Simulation summary

AgHgAsS3 (space group Cc), Li substituting for Hg, 25% Li
functional: LDA
calculated widest gap near the Fermi level: 1.098 eV
calculated gap between filled and empty levels: 0.000 eV
expt.: undoped AgHgAsS3 (Cc): optical gap = 1.9 eV (at an unstated temperature)

orthorhombic BiVO4
functional: HSE06
calculated widest gap near the Fermi level: 3.766 eV
calculated gap between filled and empty levels: 3.766 eV

MgGaAlO4 (space group Imma, No. 74), Bi atom occupying a Mg lattice site, 1 of 4 replaced
functional: HSE06
calculated widest gap near the Fermi level: 2.392 eV
calculated gap between filled and empty levels: 0.170 eV
net spin moment of the cell: 0.999 μB
largest spin moment on one atom: 0.344 μB

Ge4S2SeTe, neutral Ge-on-Te antisite in a sheet, 32-atom cell
functional: r2SCAN+rVV10
calculated widest gap near the Fermi level: 0.727 eV
calculated gap between filled and empty levels: 0.000 eV

Ga5AlAs6 (space group R3, No. 146), neutral As antisite on the Al site, periodic cell with 48 atoms
functional: r2SCAN+rVV10
calculated widest gap near the Fermi level: 0.271 eV
calculated gap between filled and empty levels: 0.163 eV

Al2Se3 (space group Cc), As substituting for Se (site 1 of 3), 1 in 18
functional: PBEsol
calculated widest gap near the Fermi level: 0.853 eV
calculated gap between filled and empty levels: 0.018 eV
expt.: undoped Al2Se3 (α, monoclinic, Cc): band gap = 3.1 eV

Sb6SSe2Te6 (space group Cm, No. 8), neutral Sb antisite on the Te site (site 1 of 4), periodic cell with 30 atoms
functional: r2SCAN+D3(BJ)
calculated widest gap near the Fermi level: 0.427 eV
calculated gap between filled and empty levels: 0.000 eV

Ga2AlAsSb2 (space group Imm2, No. 44), neutral Ga-site vacancy (next to 2 As and 2 Sb), periodic cell with 30 atoms
functional: PW91
calculated widest gap near the Fermi level: 0.302 eV
calculated gap between filled and empty levels: 0.000 eV

α-MgCl2 (space group R-3m), under +2% of biaxial strain in the (0001) plane
functional: PBE+D3(BJ)
calculated widest gap near the Fermi level: 5.299 eV
calculated gap between filled and empty levels: 5.299 eV
expt.: unstrained MgCl2 (R-3m): band gap = 9.2 eV

SnSi5C6 (space group P3m1, No. 156)
functional: HSE06
calculated widest gap near the Fermi level: 1.542 eV
calculated gap between filled and empty levels: 1.542 eV

perovskite KMgF3 (space group Pm-3m, No. 221)
functional: BLYP
calculated widest gap near the Fermi level: 7.410 eV
calculated gap between filled and empty levels: 7.410 eV

RbSn2AsBr2 (space group P-6m2, No. 187), Se atom occupying a Br lattice site, 1 of 8 replaced
functional: LDA
remark: doubtful
calculated widest gap near the Fermi level: 0.292 eV